First-principles data

DFT-r2SCAN predicts that the cesium rubidium mercury antimonide Cs2Rb2HgSb2 [R-3m, no. 166] (constrained to the Cs2K2HgSb2 lattice) has an elastic stiffness coefficient c33 of 31.62 GPa, an elastic stiffness coefficient c44 of 3.03 GPa, a Poisson's ratio (Voigt–Reuss–Hill average) of 0.336, an aggregate compressional wave velocity VP of 2.204 km/s, a polycrystalline transverse sound velocity of 1.095 km/s and an elastic-constant Debye temperature TD of 98.95 K.

PBEsol+DMFT gives Nb2Fe2In intermetallic [P4/mbm, no. 127] a largest persistent d-electron local moment in the paramagnet of 0.341 μB, a maximum equal-time d-shell moment of 1.780 μB and a m*/m_band of 1.386.

DFT-PBEsol gives Rh2In3 intermetallic [P-3m1, no. 164] a softest optical mode frequency at q = 0 (negative if unstable) of 105.0 cm⁻¹.

DFT-PBEsol predicts that Mg4Hg3S6Se [R3m] has a mh* (harmonic average over directions) of 0.267 m_0.

When C14H16Cl2N2O6 (P-1) is measured, a = 4.966, b = 7.477, c = 11.845 Å (single crystal, 180 K, single-crystal X-ray diffraction, on the paper's own axes). r2SCAN+D3(BJ) gives C14H16Cl2N2O6 [P-1, no. 2] (under 1.5 GPa) a unit-cell edge length a of 4.847 Å, a unit cell dimension b of 6.802 Å, a crystallographic density Dx of 1.828 g/cm³, a mean NN distance of 1.161 Å, a d_min(H–first shell) of 1.018 Å and a longest H–X distance (X = first-shell neighbor) of 1.091 Å.

PBEsol+DMFT gives the barium ruthenium oxide BaRuO3 [P63mc, no. 186] (under biaxial strain of -3% in the (10-10) plane) a largest persistent d-electron local moment in the paramagnet of 0.857 μB, a maximum equal-time d-shell moment of 1.647 μB and a m*/m_band of 2.188.

Experiment gives Ag3AsO4 (P-43n) at ambient pressure a band gap of 1.6 eV (powder). DFT-HSE06 gives Ag3AsO4 [P-43n, no. 218] (under 6 GPa) (remark: doubtful) a calculated band gap Eg of 1.13 eV.

DFT-PBEsol predicts that the sodium holmium oxide NaHoO2 [R-3m, no. 166] has a cell volume per atom of 13.5 A^3/atom.

HISS predicts that CoIn6 [P4/mmm] (-1% uniaxial strain along [100]) has a calculated band gap Eg of 0.00 eV.

DFT-PBEsol predicts that Ge5Si2 [R3m] (at 4.5 GPa) (remark: doubtful: the gap is so narrow that the bands may be inverted) has a mh* (harmonic average over directions) of 0.109 m_0.

MN15 gives CsCrTe2 [R3m] (at 2 GPa) a calculated band gap Eg of 1.79 eV.

GAM gives Ga2BN3 [Imm2, no. 44] (under 10 GPa) (remark: doubtful: the pseudopotential, basis or grid may have caused an error) a softest optical mode frequency at q = 0 (negative if unstable) of 192.4 cm⁻¹.